{"compound": "Cl4 Cs2 Yb1(100) slab", "space_group": "I4/mmm", "system": "5.3 Å slab", "method": "HISS", "calculated electronic band gap [eV]": 3.4}
{"compound": "ordered Hg₀.₂₅Zn₀.₇₅S₀.₇₅Te₀.₂₅", "space_group": "Cm", "method": "revM06", "calculated electronic band gap [eV]": 1.4}
{"compound": "Co5 Ni1", "space_group": "P-62m", "method": "r²SCAN", "calculated electronic band gap [eV]": 0.0}
{"compound": "Ir7 La3 Rh2", "space_group": "R-3m", "method": "HSE06", "calculated electronic band gap [eV]": 0.0}
{"compound": "V2W2B3C", "space_group": "Cm", "method": "LDA", "calculated electronic band gap [eV]": 0.0}
{"compound": "Hf4In2BN", "space_group": "P-3m1", "system": "(10-10) surface, 11.5 Å film", "method": "HISS", "calculated electronic band gap [eV]": 0.0}
{"compound": "Sn1 V1 W1(110) slab", "space_group": "I4/mmm", "system": "8.9 Å slab", "method": "HSE06", "calculated electronic band gap [eV]": 0.0}
{"compound": "C1 N3 Si1 Ti5", "space_group": "Imm2", "method": "HSE06", "calculated electronic band gap [eV]": 0.0}
{"compound": "CaMg2Y3", "space_group": "P4/mmm", "method": "HSE06", "calculated electronic band gap [eV]": 0.0}
{"compound": "Al1 Ge1 Ni1(110) slab", "space_group": "F-43m", "system": "3.9 Å slab", "method": "HSE06", "calculated electronic band gap [eV]": 0.0}
{"compound": "La3Pt2Cu4", "system": "(001) film, about 8 Å thick ({10-11} on the underlying hexagonal axes), with Ni for the outermost Cu", "method": "MVS", "calculated electronic band gap [eV]": 0.0}
{"compound": "hcp gold(11-20) slab", "space_group": "P6₃/mmc", "system": "8.6 Å slab", "method": "HSE06", "calculated electronic band gap [eV]": 0.0, "lab value": "bulk Au (Fm-3m): band gap = 0 eV (a metal, no gap)"}